antifluorite Li2O: calculated and measured properties

### C44
| source | value | notes |
|---|---|---|
| r2SCAN+rVV10 | 65.1 GPa | calculated |
| revPBE+D3 | 75 GPa | calculated |
| HSE06+D3 | 77.8 GPa | calculated |
| PBE+D3(BJ) | 68.39 GPa | calculated |
| SCAN | 63.3 GPa | calculated |
| PBEsol | 59.54 GPa | calculated |
| HSE06 | 62.7 GPa | calculated |
| r²SCAN | 63.7 GPa | calculated |
| PBE+D4 | 59.26 GPa | calculated |
| RPBE | 49.2 GPa | calculated |
| PBE0 | 62.5 GPa | calculated |
| BEEF-vdW | 59 GPa | calculated |
| LDA | 67.44 GPa | calculated |
| PBE | 55.2 GPa | calculated |
| lab | 59 GPa | 300 K, inelastic neutron scattering |
| lab | 67 GPa | - |

### Electronic dielectric constant
| source | value | notes |
|---|---|---|
| r2SCAN+D4 | 2.734 | calculated |
| r2SCAN+D3(BJ)-ATM | 2.733 | calculated |
| HSE06, on the structure from r2SCAN | 2.69 | calculated |
| HSE06, on the structure from r2SCAN+rVV10 | 2.69 | calculated |
| AM05 | 2.88 | calculated |
| PBEsol | 2.956 | calculated |
| r²SCAN | 2.74 | calculated |
| PBE | 2.924 | calculated |
| r2SCANh | 2.68 | calculated |
| HSE06 | 2.69 | calculated |
| r2SCAN shifted to the HSE06 gap | 2.6 | calculated |
| LDA | 2.921 | calculated |
| BLYP | 2.766 | calculated |
| r2SCAN+D3(BJ) | 2.731 | calculated |
| lab | 2.68 | infrared reflectivity |

### C11
| source | value | notes |
|---|---|---|
| PBE | 202.3 GPa | calculated |
| PET-OMAD-S (machine-learned potential) | 203.7 GPa | calculated |
| vdW-DF-cx | 198 GPa | calculated |
| HSE06 | 220 GPa | calculated |
| rVV10 | 206 GPa | calculated |
| MACE-MPA-0 (machine-learned potential) | 191.2 GPa | calculated |
| r2SCAN0 | 230 GPa | calculated |
| LAK | 223 GPa | calculated |
| LDA | 229.1 GPa | calculated |
| r²SCAN | 219 GPa | calculated |
| SCAN | 225 GPa | calculated |
| PBEsol | 209.5 GPa | calculated |
| HSE06+D3 | 242 GPa | calculated |
| r2SCAN+D3 | 228 GPa | calculated |
| lab | 202 GPa | 300 K, inelastic neutron scattering |
| lab | 216 GPa | - |

### Bulk modulus
| source | value | notes |
|---|---|---|
| PBEsol | 84.32 GPa | calculated |
| PBE | 79.51 GPa | calculated |
| PBE+D3 | 89.8 GPa | calculated |
| r²SCAN | 87 GPa | calculated |
| LDA | 94.1 GPa | calculated |
| HSE06 | 88.5 GPa | calculated |
| vdW-DF-cx | 77.1 GPa | calculated |
| BEEF-vdW | 82.5 GPa | calculated |
| r2SCAN+rVV10 | 89 GPa | calculated |
| RPA, on the r2SCAN structure | 86.7 GPa | calculated |
| rev-vdW-DF2 | 81.5 GPa | calculated |
| PBE+D3(BJ) | 91.59 GPa | calculated |
| LAK | 88.9 GPa | calculated |
| rVV10 | 82 GPa | calculated |
| lab | 75 GPa | antifluorite (alpha), powder XRD under pressure |

### Melting point
| source | value | notes |
|---|---|---|
| r²SCAN | 1576 K | calculated |
| lab | 1423 °C, or 1696 K | - |
| lab | 1430 °C, or 1703 K | - |
| lab | 1711 K | handbook value |
| lab | 1432 °C, or 1705 K | - |